Bi7CoSc (No. 194)
functional: r2SCAN+rVV10
remark: the magnetic order is undecided
largest site-resolved magnetic moment: 0.54 μB
J_s: 0.00 T
modulus of the electron spin polarization P(E_F): 0.00 %
FM stabilisation energy against the most favourable competing order: -2 meV per magnetic atom

marcasite LiO2 (Pnnm)
functional: r2SCAN+rVV10
largest site-resolved magnetic moment: 0.27 μB
J_s: 0.00 T
FM stabilisation energy against the most favourable competing order: -21 meV per magnetic atom

Sn5Co2La4 (No. 12)
functional: DFT-r2SCAN
largest site-resolved magnetic moment: 1.67 μB
J_s: 0.00 T
modulus of the electron spin polarization P(E_F): 0.00 %
FM stabilisation energy against the most favourable competing order: -12 meV per magnetic atom

AlWMn2 (No. 225)
functional: r2SCAN+rVV10
largest site-resolved magnetic moment: 3.21 μB
J_s: 1.06 T
modulus of the electron spin polarization P(E_F): 8 %
FM stabilisation energy against the most favourable competing order: 31.3 meV per magnetic atom

Rh5FeSc2B2 (No. 127)
functional: DFT-r2SCAN
largest site-resolved magnetic moment: 3.47 μB
J_s: 0.42 T
modulus of the electron spin polarization P(E_F): 8 %
FM stabilisation energy against the most favourable competing order: 47 meV per magnetic atom
experimental value: saturation moment per atom = 0.33 μB (ordered Ti3Co5B2 type, maximum measured value)

Al9Fe6Ge (No. 99)
functional: DFT-r2SCAN
largest site-resolved magnetic moment: 1.21 μB
J_s: 0.01 T
modulus of the electron spin polarization P(E_F): 19 %
FM stabilisation energy against the most favourable competing order: -79 meV per magnetic atom

Ru2CoS6 (No. 14)
functional: r2SCAN+rVV10
largest site-resolved magnetic moment: 1.13 μB
J_s: 0.09 T
modulus of the electron spin polarization P(E_F): 98 %
FM stabilisation energy against the most favourable competing order: 25 meV per magnetic atom

Co3Cr5P4 (No. 6)
functional: DFT-r2SCAN
largest site-resolved magnetic moment: 2.80 μB
J_s: 0.00 T
modulus of the electron spin polarization P(E_F): 0.00 %
FM stabilisation energy against the most favourable competing order: -155 meV per magnetic atom

Mn3Zn2Ge5 (P3)
functional: DFT-r2SCAN
largest site-resolved magnetic moment: 3.82 μB
J_s: 0.59 T
modulus of the electron spin polarization P(E_F): 8 %
FM stabilisation energy against the most favourable competing order: -12 meV per magnetic atom

Mn2HgTe2 (No. 139)
functional: r2SCAN+rVV10
largest site-resolved magnetic moment: 4.18 μB
J_s: 0.00 T
FM stabilisation energy against the most favourable competing order: -338 meV per magnetic atom

GeRuSiO6 (P21)
functional: DFT-r2SCAN
largest site-resolved magnetic moment: 1.08 μB
J_s: 0.00 T
modulus of the electron spin polarization P(E_F): 0.00 %

FeGeTe3 (C2/m)
functional: r2SCAN+rVV10
largest site-resolved magnetic moment: 2.88 μB
J_s: 0.00 T
modulus of the electron spin polarization P(E_F): 0.00 %
FM stabilisation energy against the most favourable competing order: -116 meV per magnetic atom

MnHg2F6 (No. 13)
functional: r2SCAN+U+rVV10
largest site-resolved magnetic moment: 4.24 μB
J_s: 0.00 T
FM stabilisation energy against the most favourable competing order: -2 meV per magnetic atom

Gd2Ca2O5 (No. 55)
functional: DFT-r2SCAN
largest site-resolved magnetic moment: 6.84 μB
J_s: 0.00 T
FM stabilisation energy against the most favourable competing order: -3 meV per magnetic atom

ScFeO3 (No. 194)
functional: r2SCAN+U
largest site-resolved magnetic moment: 3.81 μB
J_s: 0.00 T
FM stabilisation energy against the most favourable competing order: -217 meV per magnetic atom
experimental value: ScFeO3 (R3c): ordered moment = 3.71 μB (for Fe, 5 K, neutron powder diffraction)

MnSrN2 (No. 129)
functional: DFT-r2SCAN
largest site-resolved magnetic moment: 2.26 μB
J_s: 0.00 T
modulus of the electron spin polarization P(E_F): 0.00 %
FM stabilisation energy against the most favourable competing order: -46.2 meV per magnetic atom

WFeBi2 (P-3m1)
functional: r2SCAN+rVV10
remark: the magnetic order is undecided
largest site-resolved magnetic moment: 2.92 μB
J_s: 0.28 T
modulus of the electron spin polarization P(E_F): 1 %

CaMgCoSnS4 (I-4m2)
functional: DFT-r2SCAN
largest site-resolved magnetic moment: 2.19 μB
J_s: 0.00 T
modulus of the electron spin polarization P(E_F): 0.00 %
FM stabilisation energy against the most favourable competing order: -36 meV per magnetic atom

Ti4NiMgN6 (No. 11)
functional: DFT-r2SCAN
remark: the magnetic order is undecided
largest site-resolved magnetic moment: 0.73 μB
J_s: 0.06 T
modulus of the electron spin polarization P(E_F): 14 %
FM stabilisation energy against the most favourable competing order: 1 meV per magnetic atom

Pd21Mn11 (No. 123)
functional: DFT-r2SCAN
largest site-resolved magnetic moment: 4.26 μB
J_s: 0.52 T
modulus of the electron spin polarization P(E_F): 16 %
FM stabilisation energy against the most favourable competing order: -91 meV per magnetic atom
experimental value: ordered moment = 4 μB (for Mn, neutron diffraction)

CuSO4 (No. 15)
functional: r2SCAN+U
largest site-resolved magnetic moment: 0.76 μB
J_s: 0.00 T
FM stabilisation energy against the most favourable competing order: -10 meV per magnetic atom
experimental value: CuSO4 (Pnma): ordered moment = 1 μB (for Cu, roughly, by neutron diffraction)

MnAuSi2 (P4/mmm)
functional: DFT-r2SCAN
largest site-resolved magnetic moment: 0.80 μB
J_s: 0.01 T
modulus of the electron spin polarization P(E_F): 2 %
FM stabilisation energy against the most favourable competing order: -13 meV per magnetic atom

Ni3Cu3Te (C2/m)
functional: DFT-r2SCAN
remark: the magnetic order is undecided
largest site-resolved magnetic moment: 0.62 μB
J_s: 0.04 T
modulus of the electron spin polarization P(E_F): 3 %
FM stabilisation energy against the most favourable competing order: -1 meV per magnetic atom

Ni3Cu2S4 (No. 150)
functional: r2SCAN+rVV10
largest site-resolved magnetic moment: 1.20 μB